First-principles data

PET-OMat-S (machine-learned potential) predicts that CuNi2Sn (P4/mmm, #123) has an average volume per atom of 13.3 Å3/atom. In experiments on CuNi2Sn (Fm-3m), the volume is 13.05 Å³/atom (diffraction).
DFT-r2SCAN gives Ag12NiIn3 (P4/mmm) (-2.4% uniaxial strain along [001]) an average volume per atom of 17.6 Å3/atom.
DFT-PBEsol gives Mn3Fe2Co2 (Fmmm) an average volume per atom of 10.7 Å3/atom.
DFT-PBEsol gives CoFe4Mn2Ni5 (Pmm2, #25) (ε_[010] = +0.5%, uniaxial) an average volume per atom of 10.6 Å3/atom.
r2SCAN+SOC gives CsHI2 (I4/mcm, #140) (ε_[100] = -1.5%, uniaxial) an average volume per atom of 42.8 Å3/atom.
MACE-MPA-0 (machine-learned potential) predicts that stannite-type CdCu2SnTe4 (under biaxial strain of +1.2% in the (110) plane) has an average volume per atom of 31.7 Å3/atom.
DFT (LDA) predicts that CuPt-ordered Ga2PAs (R3m) (at 1 GPa) has an average volume per atom of 20.7 Å3/atom.
DFT-r2SCAN gives CsGeS5Ta (P-1, #2) an average volume per atom of 27.5 Å3/atom.
DFT-r2SCAN gives GaSe (I4/mmm, #139) an average volume per atom of 20.4 Å3/atom. Experiment gives GaSe (P63/mmc) a volume of 24.24 Å³/atom (diffraction).
optPBE-vdW predicts that RhNi (I41/amd) has an average volume per atom of 12.6 Å3/atom.
DFT-r2SCAN predicts that Al2Co2NiRu (P3m1, #156) (at 2.5 GPa) has an average volume per atom of 11.7 Å3/atom.
DFT-PBEsol gives Fe6Ge4Zr (R-3m, #166) (parallel spin alignment) an average volume per atom of 12.7 Å3/atom.